Calculated properties

Calculations on RuCo2NiSi8 [C2/m, #12] (+1% biaxial strain in the (010) plane, other dimensions held) with revPBE (remark: doubtful: the average over energy may be far from the value at the Fermi level itself, and can even change the other way) yield a density of electronic states g(E) within roughly 0.4 eV on either side of the Fermi level of 0.405 states/eV per atom.

With GGA-PBEsol, we obtain for Ta2WMoAl12 [Pmmm, #47] (+3% shear strain between [001] and [010]) a theoretical E_gap of 0.0 eV.

Calculations on AuAlTeSe [Pmm2, #25] with optB88-vdW yield a volume of 26 Å³/atom.

Calculations on In3BP4 [P-43m, #215] with GFN1-xTB (tight binding) yield a lowest q = 0 optical phonon frequency ν_opt (minus sign if imaginary) of 57.75 cm-1.

Calculations on AlGa3N2AsP [Cm, #8] with GGA-PBE yield an Al-site bond length averaged over the 2 nearest neighbours of 1.995 Å.

Calculations on Y3FeAu4Cd [R-3] with GGA-PBE yield a magnetization M of 0.3 μB/atom.

With PBE+D3(BJ), we obtain for an isolated sheet of SnSSe (remark: doubtful) a CBM depth below vacuum of 5.0 eV.

With MACE-MPA-0 (machine-learned potential), we obtain for YBaCuRuO5 [P4mm] a single-crystal elastic constant C44 of 28.77 GPa.

Calculations on Ag [Fm-3m] with SCAN yield a volume of 17 Å³/atom. When it is measured, the volume is 16.87 Å³/atom (diffraction).

Calculations on RuNiCu [P3m1, #156] with GGA-PBE yield a volume of 12 Å³/atom.

Calculations on ZrWSe2Te2 [P3m1, #156] with PBE+D3(BJ) yield a density of electronic states g(E) within roughly 0.2 eV on either side of the Fermi level of 0.454 states/eV per atom.

With GGA-PBE, we obtain for ferroelectric lithium metaniobate [R3c, #161] a volume of 11 Å³/atom. In the lab, it shows a volume of 10.62 Å³/atom (300 K, diffraction).

With GW (G0W0@PBE), we obtain for antifluorite dilithium selenide a theoretical min. direct gap of 4.956 eV.

Calculations on rock salt strontium monoselenide (+1.2% uniaxial strain along [001]) with PBE+D3(BJ) yield a reciprocal of the direction-averaged inverse hole effective mass of 0.422 m₀, an energy difference ΔE with respect to the unstrained lattice of 1.358 meV/atom and a uniaxial stress (+ tensile, − compressive) of 1.182 GPa.

Calculations on HfTi3Si2Ge2 [Pmmm, #47] with rSCAN yield a density of electronic states g(E) within roughly 0.2 eV on either side of the Fermi level of 0.510 states/eV per atom.

With LDA, we obtain for Cd3Zn3S5Se [P3m1] an electron effective mass m* of 0.12 m₀.